First-principles data

orthorhombic CaMgMn2Bi4 in Pmm2, orthorhombic was studied in DFT (PBEsol), where its lattice parameter a equals 4.428 Å, its cell parameter along the b axis equals 4.434 Å, its c lattice constant equals 10.15 Å, its calculated density equals 8.418 g cm⁻³ and its mean nearest-neighbor separation equals 2.979 Å.
Within PBE+U, orthorhombic Eu2Rh3Pb5 in Cmc2_1, orthorhombic is found to have a lattice parameter a of 4.669 Å, a cell parameter along the b axis of 27.86 Å and a c lattice constant of 7.585 Å.
tetragonal BaCaCr2O6 in P4/mmm, tetragonal (ferromagnetic (001) sheets with alternating magnetization) was studied in DFT (PBEsol), where its lattice parameter a equals 3.807 Å, its c lattice constant equals 7.618 Å, its calculated density equals 5.676 g cm⁻³ and its mean nearest-neighbor separation equals 2.040 Å.
Within r2SCAN meta-GGA, GeSb2Te4 in I-4m2 (at 1 GPa) is found to have a lattice parameter a of 6.040 Å, a c lattice constant of 11.94 Å, a calculated density of 6.303 g cm⁻³, a mean nearest-neighbor separation of 2.984 Å, a min. Te–1NN distance of 2.935 Å and a distance from tellurium to the furthest atom in its first coordination sphere of 3.042 Å. In the lab, GeSb2Te4 (stable, layered, R-3m) at ambient pressure shows a density of 6.467 g/cm³ (calculated from lattice parameters).
4H-silicon carbide in P6_3mc, hexagonal was studied in DFT (PBEsol), where its lattice parameter a equals 3.080 Å, its c lattice constant equals 10.08 Å, its calculated density equals 3.216 g cm⁻³, its mean nearest-neighbor separation equals 1.886 Å, its min. C–1NN distance equals 1.884 Å and its distance from carbon to the furthest atom in its first coordination sphere equals 1.896 Å. In experiments on it, a = 3.08 Å (4H, may contain about 1 at% Al, X-ray diffraction) and the density is 3.21 g/cm³ (mixed 4H and 6H, ceramic, sintered with 1.5 wt% C added, about 0.6 wt% O in powder).
monoclinic Li2ScTaS4 in P2/m, monoclinic was studied in DFT (PBE), where its lattice parameter a equals 6.133 Å, its cell parameter along the b axis equals 3.495 Å, its c lattice constant equals 6.308 Å, its calculated density equals 4.519 g cm⁻³, its mean nearest-neighbor separation equals 2.543 Å and its angle β between the conventional lattice vectors a and c equals 90.29 deg.
Within DFT (PBEsol), a sheet of Ga2SeS is found to have a lattice parameter a of 3.663 Å, a mean nearest-neighbor separation of 2.395 Å and a vertical distance between the top and bottom atoms of 4.680 Å.
orthorhombic FeCoB in Fmmm, orthorhombic (+0.8% (100) biaxial strain) was studied in DFT (PBEsol), where its lattice parameter a equals 4.099 Å, its cell parameter along the b axis equals 6.995 Å, its c lattice constant equals 7.192 Å, its calculated density equals 8.090 g cm⁻³, its mean nearest-neighbor separation equals 2.108 Å and its min. Co–1NN distance equals 2.120 Å.
monoclinic ordered Hf0.25Ti0.75N in C2/m, monoclinic (-3% (100) biaxial strain) was studied in r2SCAN meta-GGA, where its lattice parameter a equals 10.30 Å, its cell parameter along the b axis equals 2.965 Å, its c lattice constant equals 5.151 Å, its calculated density equals 8.089 g cm⁻³, its mean nearest-neighbor separation equals 2.096 Å and its min. N–1NN distance equals 2.071 Å.
Ti3NiSi4 in Pm (at 5 GPa) was studied in DFT (PBEsol), where its lattice parameter a equals 4.915 Å, its cell parameter along the b axis equals 3.890 Å, its c lattice constant equals 5.724 Å, its calculated density equals 4.920 g cm⁻³, its mean nearest-neighbor separation equals 2.415 Å and its min. Si–1NN distance equals 2.272 Å.
orthorhombic ordered Ge0.3Si0.7 in Imm2, orthorhombic (+1.6% (001) biaxial strain) was studied in DFT (PBEsol), where its lattice parameter a equals 3.951 Å, its cell parameter along the b axis equals 3.953 Å, its c lattice constant equals 27.11 Å, its calculated density equals 3.252 g cm⁻³, its mean nearest-neighbor separation equals 2.385 Å and its min. Si–1NN distance equals 2.373 Å.
Within DFT-LDA, Fe3Co4Pt in I4/mmm is found to have a lattice parameter a of 3.814 Å, a c lattice constant of 12.22 Å, a calculated density of 11.18 g cm⁻³ and a mean nearest-neighbor separation of 2.398 Å.
Within DFT (PBEsol), tetragonal BaCuSnO4 in I4mm, tetragonal (pressure: 10 GPa) is found to have a lattice parameter a of 3.751 Å, a c lattice constant of 12.62 Å, a calculated density of 7.171 g cm⁻³, a mean nearest-neighbor separation of 2.068 Å, a min. O–1NN distance of 1.876 Å and a distance from oxygen to the furthest atom in its first coordination sphere of 2.103 Å.
Within DFT (PBE), tetragonal Nb2SiC in P4/mmm, tetragonal (+1% (001) biaxial strain) is found to have a lattice parameter a of 3.454 Å, a c lattice constant of 4.830 Å, a calculated density of 6.508 g cm⁻³, a mean nearest-neighbor separation of 2.415 Å, a min. Nb–1NN distance of 2.415 Å and a distance from niobium to the furthest atom in its first coordination sphere of 2.443 Å.
Within DFT (PBEsol), β-nickel diarsenide is found to have a lattice parameter a of 4.728 Å, a cell parameter along the b axis of 5.753 Å, a c lattice constant of 3.527 Å, a calculated density of 7.219 g cm⁻³, a mean nearest-neighbor separation of 2.329 Å and a min. Ni–1NN distance of 2.329 Å. Experimentally, NiAs2 (Pnnm) has a = 4.758, b = 5.795, c = 3.544 Å (on the paper's own axes) and a density of 7.1 g/cm³ (rammelsbergite, specific gravity).
Within DFT (PBE), rhombohedral WTeS6 in R-3, rhombohedral is found to have a lattice parameter a of 6.761 Å, a c lattice constant of 13.19 Å, a calculated density of 4.807 g cm⁻³ and a mean nearest-neighbor separation of 2.257 Å.